GGA-PBEsol run on MgRhGe3 [I4mm] finished: formation enthalpy = -0.25 eV per atom
GGA-PBE run on FeMnSSe [R3m], +2.4% biaxial strain in the (10-10) plane finished: magnetic moment per atom = 1.25 μB/atom
r2SCAN meta-GGA run on IrRhPt6 [P-6m2], -3.6% biaxial strain in the (0001) plane, other dimensions held finished: density of states N(E) averaged over approximately EF ± 0.2 eV = 1.411 states/eV per atom, strain energy Es = 94.73 meV atom⁻¹, mean in-plane stress (negative in compression) = -31.76 GPa
PBE+D3(BJ) run on TaTiS2Se2 [C2/m, No. 12], +1.5% biaxial strain in the (100) plane finished: mean atomic volume = 20.2 Å^3/atom
GGA-PBE run on tin silicide (Sn5Si6) [C2/c, No. 15], at 2 GPa finished: density of states N(E) averaged over approximately EF ± 0.4 eV = 0.463 states/eV per atom
GGA-PBE run on barium strontium zirconium oxide (BaSrZr2O6) [R3m, No. 160] finished: conduction-band effective mass = 0.53 m_0
HSE06 hybrid DFT run on yttrium fluoride [P-3m1, No. 164] finished: calculated energy gap = 9.94 eV
rev-vdW-DF2 run on PtMnSTe [R3m] finished: density of states N(E) averaged over approximately EF ± 0.2 eV = 0.444 states/eV per atom, mean carrier speed at the Fermi energy = 3.976 10⁵ m/s, near-EF spin polarization = 52.08 %, largest single-site spin moment (m_max) = 3.103 μ_B
GGA-PBE run on Nb-Al compound NbAl [P-6m2, No. 187] finished: mean atomic volume = 17.3 Å^3/atom
GGA-PBE run on GeSiCSn [P3m1, No. 156] finished: lattice parameter a = 3.352 angstrom, length of lattice vector c = 15.14 angstrom, calculated density = 5.216 g/cm³, average nearest-neighbour interatomic distance = 2.222 angstrom
PW91 run on platinum dialuminide [P4/mmm, No. 123] finished: mean atomic volume = 17.9 Å^3/atom [experimental value: PtAl2 (Fm-3m): volume = 17.20 Å³/atom (diffraction)]
SevenNet-0 (machine-learned potential) run on Sn2GeSiO8 [Cmm2, No. 35] finished: bulk modulus B0 = 193 GPa
r2SCAN meta-GGA run on Zr2CN [P4/mmm, No. 123], +3.6% shear strain between [110] and [001] finished: average nearest-neighbour interatomic distance = 2.294 angstrom, shortest N nearest-neighbour distance = 2.290 angstrom, d_max from N to its first coordination shell = 2.376 angstrom
HSE06 hybrid DFT run on HfSnO4 [Cmmm] finished: calculated minimum direct band gap = 3.836 eV
HSEsol run on InB2N2P [Cm, No. 8] finished: calculated energy gap = 1.28 eV
GGA-PBE run on ordered NiGe0.125Si0.875 [Pm, No. 6], +1.5% uniaxial strain along [100] finished: lattice parameter a = 5.315 angstrom, b = 3.304 angstrom, calculated density = 6.157 g/cm³, average nearest-neighbour interatomic distance = 2.302 angstrom, shortest Si nearest-neighbour distance = 2.290 angstrom, d_max from Si to its first coordination shell = 2.726 angstrom
PET-MAD-S 1.6+D3(BJ) (machine-learned potential) run on PbSnPAs [R3m, No. 160], on the lattice of PbSnPSb finished: minimum optical phonon frequency ω_min at the Γ point (imaginary modes negative) = 37.19 cm⁻¹
PET-OMAD-S (machine-learned potential) run on AgInPBr [P2/m, No. 10], at 1.5 GPa finished: mean atomic volume = 21.2 Å^3/atom
PET-MAD-S 1.6 (machine-learned potential) run on rubidium hydride [P63/mmc, No. 194] finished: mean atomic volume = 32.3 Å^3/atom [experimental value: RbH (Fm-3m): volume = 27.35 Å³/atom (298 K, diffraction)]
DFT-LDA run on Cr2CN [R-3m, No. 166], spins ferromagnetic finished: density of states N(E) averaged over approximately EF ± 0.4 eV = 0.799 states/eV per atom, near-EF spin polarization = 40.62 %, largest single-site spin moment (m_max) = 1.548 μ_B
r2SCAN meta-GGA run on Co-Ag-In-Sn compound CoAgIn5Sn [P4mm, No. 99], at 1.5 GPa finished: density of states N(E) averaged over approximately EF ± 0.2 eV = 0.417 states/eV per atom, near-EF spin polarization = -14.57 %, largest single-site spin moment (m_max) = 0.957 μ_B
GGA-PBEsol run on magnesium zinc titanium oxide (MgZnTi2O6) [C2/c, No. 15] (remark: without LO-TO splitting) finished: highest-frequency Γ mode without LO–TO splitting = 837 cm⁻¹
GGA-PBEsol run on PtSTe [Cm, No. 8] finished: shortest Te nearest-neighbour distance = 2.623 angstrom, d_max from Te to its first coordination shell = 2.674 angstrom
PBE+D3(BJ) run on Ti2N2ClBr [Pmm2] (remark: doubtful) finished: average electronic part of the relative permittivity = 10.05, direction-averaged n(0) = 3.171